monoclinic HfZrTiSeS₅ [No. 8] was studied in r2SCAN+D3(BJ), where its density equals 4.676 g/cm³, its mean distance to the nearest neighbour equals 2.490 Å, its lattice constant a equals 13.39 Å, its lattice constant b equals 3.593 Å, its lattice constant c equals 8.527 Å and its β of the conventional cell equals 105.4 °.
orthorhombic SnGe₂SiO₈ [No. 71] was studied in DSH, where its calculated smallest direct gap equals 5.596 eV.
Mg3ZnO4 [Pmmm] (-2.4% biaxial strain in the (001) plane) was studied in HSE, where its calculated band gap equals 5.05 eV.
Experiment gives WS2 (P63/mmc) a thermal conductivity of 2.9 W/(m K) (along c, 295 K, frequency-domain thermoreflectance). Within rVV10, 3R-WS₂ (remark: doubtful) is found to have a lattice thermal conductivity along the c axis at 300 K of 3.419 W/(m K).
M-type YTaO₄ was studied in r²SCAN, where its mean distance from the Y site to its 8 nearest neighbours equals 2.362 Å.
Within GGA-PBEsol, SrLaZn2Ga2 [P-3m1] is found to have a phonon-limited resistivity at 300 K of 50.1 μΩ cm.
Within HISS, rhombohedral Cd₂Hg₅Te₇ [No. 160] (at the lattice parameters of Mg₂Hg₅Te₇) is found to have a calculated band gap of 0.51 eV.
Ag3AuSn [Cm] was studied in MACE-MPA-0 (machine-learned potential), where its formation energy equals -0.05 eV per atom.
Within GGA-PBEsol, tetragonal CaZnGa₃ [No. 119] is found to have a phonon-limited resistivity at 300 K of 13.1 μΩ cm.
Within r²SCAN, NbRuNiAl [I-4m2] (at 8 GPa) is found to have a change in volume of -3.411 %.
Within DFT-LDA, tetragonal Sc₂Au₃Ag [No. 99] is found to have a density of states within about 0.2 eV of the Fermi level of 0.342 states/eV per atom.
Within GGA-PBEsol, AgMnO2 [C2/m] (remark: not the ground state) is found to have a volume of 12.2 Å³ per atom.